Calculated properties

formula & space group & case & method & remark & result & expt. \\
\hline
Lu$_2$InS & #166 & - & HSE06 & without LO-TO splitting & highest-frequency Γ mode without LO–TO splitting 304 cm-1 & - \\
BaMgGa$_3$ & #22 & - & r2SCAN & - & electronic DOS in a window of about ±0.4 eV centered on the Fermi energy 0.334 states/eV per atom & - \\
TiNi$_5$ & #65 & -2% uniaxial strain along [001] & r2SCAN & without LO-TO splitting & highest-frequency Γ mode without LO–TO splitting 287 cm-1 & - \\
corundum-type divanadium trioxide & - & -2.4% biaxial strain in the (10-10) plane & r2SCAN & - & theoretical band gap 0.00 eV & unstrained V2O3 (monoclinic, antiferromagnetic insulator, C2/c): band gap = 0.75 eV (single crystal, optical conductivity) \\
Zr$_5$C$_2$N$_3$ & #187 & - & optB86b-vdW & - & volume 12.7 Å³ per atom & - \\
IrSeF & #160 & - & rVV10 & - & highest phonon frequency at q = 0 for the cell used in the calculation 306.9 cm-1 & - \\
BaRaPb$_2$F$_8$ & #123 & - & HSE06 & - & theoretical density 6.714 g/cc; average nearest-neighbor distance ⟨d$_{NN}$⟩ 2.624 angstrom; unit cell dimension a 6.123 angstrom; lattice parameter c 6.132 angstrom; average nearest-neighbor distance around Ra (CN = 8) 2.722 angstrom; average nearest-neighbor distance around Pb (CN = 8) 2.609 angstrom & - \\
Pt$_2$Br$_5$ClI$_2$ & #8 & - & r2SCAN+D3(BJ) & - & bulk modulus B 26 GPa & - \\